{"formula": "Ga2AlP2Sb", "sg": "P3m1", "xc": "SevenNet-0 (machine-learned potential)", "elastic stiffness coefficient c44 [GPa]": 20.54, "polycrystalline Poisson's ratio ν (Hill average)": 0.335, "hardness (Vickers, empirical estimate) [GPa]": 3.649, "polycrystalline P-wave velocity [km/s]": 4.830, "polycrystalline shear wave velocity [km/s]": 2.406, "elastic-constant Debye temperature TD [K]": 281.8}
{"formula": "CdZnSSe", "sg": "P3m1", "case": "at 1 GPa", "xc": "Stillinger-Weber (force field)", "lowest q = 0 optical phonon frequency ν_opt (minus sign if imaginary) [1/cm]": 57.27}
{"formula": "F₄MnNa", "sg": "No. 14", "case": "spin polarization neglected", "xc": "PBE", "length of lattice vector a [angstrom]": 5.995, "unit-cell parameter b [angstrom]": 4.857, "unit cell dimension c [angstrom]": 5.431, "density ρ [g/cm³]": 3.393, "mean distance to the closest neighbouring atom [angstrom]": 1.952, "experimental value": "F4MnNa (P21/c): a = 5.736, b = 4.892, c = 5.748 Å (single crystal, single-crystal X-ray diffraction, on the paper's own axes)"}
{"formula": "Ag₂BiSn", "sg": "No. 187", "xc": "LDA", "electronic DOS in a window of about ±0.2 eV centered on the Fermi energy [states/eV per atom]": 0.383, "average Fermi velocity [10⁵ m/s]": 10.50}
{"formula": "CNZr₂", "sg": "No. 166", "case": "+1.5% (0001) biaxial strain", "xc": "PET-OMAD-S (machine-learned potential)", "ΔE vs. the undeformed cell [meV atom⁻¹]": 7.426, "average of the two in-plane principal stresses (tension taken as positive) [GPa]": 6.380}
{"formula": "AsBr₂RbSr₂", "sg": "No. 187", "xc": "PBEsol", "hole conductivity effective mass (directional harmonic mean) [m0]": 0.618, "GH [GPa]": 13.60, "Hill Young's modulus EH [GPa]": 34.57, "elastic stiffness coefficient c11 [GPa]": 44.10, "elastic stiffness coefficient c12 [GPa]": 20.39}
{"formula": "cesium selenide", "sg": "No. 194", "case": "under 2 GPa pressure", "xc": "LDA", "volume [A^3/atom]": 34.9}
{"formula": "SnBi", "sg": "R-3m", "xc": "WC", "electronic DOS in a window of about ±0.2 eV centered on the Fermi energy [states/eV per atom]": 0.604, "average Fermi velocity [10⁵ m/s]": 11.42}
{"formula": "zirconium disulfide", "sg": "No. 164", "case": "-1% (0001) biaxial strain", "xc": "PBE+D3(BJ)", "static dielectric constant κ": 37.4, "experimental value": "unstrained ZrS2 (CdI2 type, P-3m1): static permittivity = 34.5 (in the basal plane, 298 K, from oscillator fit to reflectance, infrared reflectance)"}
{"formula": "cubic Cs₂F₆FeNa", "xc": "BLYP", "net magnetic moment μ [μ_B/atom]": 0.50}
{"formula": "molybdenum", "sg": "No. 229", "xc": "PBE", "electronic DOS in a window of about ±0.2 eV centered on the Fermi energy [states/eV per atom]": 0.632, "average Fermi velocity [10⁵ m/s]": 7.749, "GH [GPa]": 117.4, "Hill Young's modulus EH [GPa]": 306.3, "elastic stiffness coefficient c11 [GPa]": 460.9, "elastic stiffness coefficient c12 [GPa]": 160.7, "experimental value": "shear modulus = 126 GPa (bcc), Young's modulus = 324 GPa (bcc), C11 = 463.7 GPa (bcc, 298 K), C12 = 158 GPa (single crystal, 300 K)"}
{"formula": "GaLu₂O₆Sc", "sg": "No. 187", "case": "lattice parameters set to Lu₂GaAlO₆ values", "xc": "LDA", "mean distance to the closest neighbouring atom [angstrom]": 1.967, "mean distance d_avg of the 5 nearest atoms from the Sc site [angstrom]": 1.966}